| Formula | Space group | Case | Functional | Remark | Ionization potential [eV] | measured |
|---|---|---|---|---|---|---|
| rhombohedral Pb2PF | R-3m | (11-20) surface plane, 4.2-Å-thick slab | LDA | - | 4.33 | - |
| TlI | Fm-3m | (110) surface, 12.6 Å film | PBE0@PBE | - | 6.19 | TlI (Cmcm): ionisation energy 5.6 eV (p-type) |
| NaAsF6 | - | (001)-oriented film, around 8 Å in thickness, indices relative to the ordered structure's axes, outermost F exchanged for Br | LDA | - | 7.59 | - |
| trigonal BaTaSbO6 | P312 | (11-20) surface plane, 8.1-Å-thick slab | PBEsol | - | 7.30 | - |
| zinc-blende AlAs | F-43m | (110) surface, 6.1 Å film | HSE06@PBE | - | 5.77 | AlAs (F-43m): ionisation energy 6 eV |
| rhombohedral Al2TeSe | R3m | 2D sheet, 3L | PBE+D3(BJ) | doubtful | 4.89 | - |
| orthorhombic GaAl2As3 | Imm2 | (100) surface plane, 6.1-Å-thick slab | LDA | - | 5.36 | - |
| Ti3SSe5 | - | 2D sheet | PBEsol | - | 6.24 | - |
| pseudobrookite-type MgTi2O5 | - | (001) surface plane, 15.2-Å-thick slab | PBE | - | 6.11 | - |
| monoclinic SnSiO4 | C2 | (100) surface plane, 10.0-Å-thick slab | PBE | - | 6.92 | - |
| Sn2GeSe6 | C2/m | sheet, 1 layer | PBE+D3(BJ) | - | 5.77 | - |
| trigonal In5GaN6 | P31m | (10-10) surface plane, 10.4-Å-thick slab | PBEsol | - | 5.33 | - |
| orthorhombic Sr2Ca2SiGe | Pmn21 | (100) surface plane, 7.4-Å-thick slab | PBEsol | - | 3.04 | - |
| α-GeTe | R3m | (11-20) surface, 6.2 Å film | r²SCAN | - | 4.86 | - |
| MgZnO2 | P-6m2 | (11-20) surface, 5.2 Å film | r²SCAN | - | 4.97 | - |
| O3-NaCoO2 | R-3m | (11-20) surface plane, 8.7-Å-thick slab | PBE+U | - | 3.50 | - |
| zinc-blende MgSe | F-43m | (110) surface, 16.8 Å film | PBEsol | - | 6.30 | - |
| iridarsenite (IrAs2) | - | (010) surface plane, 6.1-Å-thick slab | PBEsol | - | 5.00 | - |
| antifluorite Li2S | Fm-3m | (110) surface, 4.0 Å film | rSCAN | - | 5.50 | - |
| MgCdZn3Se5 | R3m | (11-20) surface, 4.1 Å film | PBEsol | - | 5.96 | - |
| trigonal In2GaP3 | P3m1 | (11-20) surface plane, 8.1-Å-thick slab | PBE0@PBE | - | 6.04 | - |
| tetragonal MgTa2O6 | P42/mnm | (001) surface plane, 9.2-Å-thick slab | HSE06@PBE | - | 8.87 | - |
| rhombohedral MgZnSe2 | R3m | (11-20) surface plane, 4.1-Å-thick slab | PBE0@PBE | - | 7.18 | - |
| orthorhombic NaNO2 | Imm2 | (100) surface plane, 3.5-Å-thick slab | PBEsol | - | 5.75 | - |
| c-BN | - | (110) surface plane, 7.7-Å-thick slab | PBE0@PBE | - | 7.86 | - |
| rhombohedral InGaZnO4 | R3m | (11-20) surface plane, 8.2-Å-thick slab | PBE | - | 5.95 | - |
| Bi2Sb2SeTe5 | - | neutral Se on the Te site (next to 1 Bi and 2 Sb) in a sheet, calculated in a cell of 20 atoms | PW91 | doubtful | 5.30 | - |
| trigonal Si3Ge2Sn | P3m1 | (11-20) surface plane, hydrogen-terminated film, 6.0 Å thick | PBEsol | - | 4.73 | - |
| Ge2SSe | Pmc21 | sheet, 3 layers | r²SCAN | doubtful | 4.73 | Ge2SSe (alloy, Pnma): ionisation energy 5.6 eV (XPS) |
| matlockite-type BaFCl | P4/nmm | (100) surface, 8.7 Å film | PBE | - | 6.30 | - |
| monoclinic WMoS4 | Cm | 2D sheet, 1L | HSE06@PBE | - | 5.99 | - |
| orthorhombic InGa2N3 | Cmc21 | (100) surface plane, 5.0-Å-thick slab | PBEsol | - | 5.98 | - |